Simulation summary

[PET-OMat-S (machine-learned potential)] AlB2-type B₂Ti, +1% (0001) biaxial strain: atomic volume = 9 Å³ per atom [expt.: unstrained B2Ti (P6/mmm): volume 8.59 Å³/atom (diffraction)]
[r²SCAN] B2 AlRh (Pm3̄m): atomic volume = 13 Å³ per atom